Simulation summary

We ran DFT-r2SCAN on YHfAl [P4/nmm] and found that its average volume per atom is 25 Å³/atom.
When Ag5Zn [P-6m2] is calculated with optB86b-vdW, the average volume per atom is 17 Å³/atom.
We ran PET-OMAD-S (machine-learned potential) on In3AlAs2SbP [Cm] and found that its average volume per atom is 28 Å³/atom.
When YHf2Rh3 [P4/mmm] is calculated with MS-B86bl, the average volume per atom is 18 Å³/atom.
When wurtzite aluminium nitride [P63mc] ((10-10)-plane biaxial strain: -1.2%) is calculated with DFT-r2SCAN, the average volume per atom is 10 Å³/atom. In the lab, unstrained AlN (P63mc) shows a volume of 10.43 Å³/atom (diffraction).
We ran PET-MAD-S 1.6+D3(BJ) (machine-learned potential) on ordered Hg0.5Zn0.5Se [P-4m2] (P = 4.5 GPa) and found that its average volume per atom is 24 Å³/atom.
When scandium sesquioxide [P63/mmc] is calculated with r²SCAN+D3(BJ), the average volume per atom is 12 Å³/atom. When Sc2O3 (Ia-3) is measured, the volume is 11.92 Å³/atom (diffraction).
When CaN2 [I4/mmm] is calculated with GAM, the average volume per atom is 13 Å³/atom.
When tantalum(III) nitride [P63/mmc] is calculated with optB88-vdW, the average volume per atom is 11 Å³/atom. Experimentally, it has a volume of 9.89 Å³/atom (diffraction).
When LaSi2NbO8 [I-4m2] is calculated with DFT-PBEsol, the average volume per atom is 12 Å³/atom.
When Zn3SSe2 [P3m1] is calculated with M06-SX, the average volume per atom is 22 Å³/atom.
We ran DFT-HSE06 on ScNbMoGa [Cmm2] and found that its average volume per atom is 18 Å³/atom.
When YAu3Ge [P4mm] is calculated with DFT-HSE06, the average volume per atom is 20 Å³/atom.
When zirconium(IV) oxide [P42/nmc] is calculated with AM05, the average volume per atom is 11 Å³/atom. In experiments on it, the volume is 11.13 Å³/atom (diffraction).
When CaSn2Se2S [Amm2] is calculated with optB88-vdW, the average volume per atom is 26 Å³/atom.
We ran SCAN+rVV10 on MgPdO3 [P6322] and found that its average volume per atom is 11 Å³/atom.
When YSF [Pnma] (-1% biaxial strain in the (001) plane) is calculated with DFT-PBEsol, the average volume per atom is 20 Å³/atom. Experimentally, unstrained YSF (P63/mmc) has a volume of 19.75 Å³/atom (diffraction).
We ran TM on YRhTe [F-43m] (-2.4% biaxial strain in the (111) plane) and found that its average volume per atom is 22 Å³/atom.
We ran DFT-HSE06 on KI2 [C2/m] and found that its average volume per atom is 51 Å³/atom.
When ordered CdSe0.6Te0.4 [R3m] is calculated with N12, the average volume per atom is 31 Å³/atom.
When BeZn2STe2 [P63mc] ((11-20)-plane biaxial strain: -1.5%) is calculated with DFT-PBEsol, the average volume per atom is 23 Å³/atom.
We ran DFT-r2SCAN on Mn2CoIn [F-43m] (remark: not the ground state) and found that its average volume per atom is 15 Å³/atom.
When WIr [P4/mmm] is calculated with DFT (LDA), the average volume per atom is 14 Å³/atom. Experiment gives WIr (Pmma) a volume of 14.78 Å³/atom (diffraction).
We ran DFT-HSE06 on ScSbGa2O6 [Pcc2] and found that its average volume per atom is 13 Å³/atom.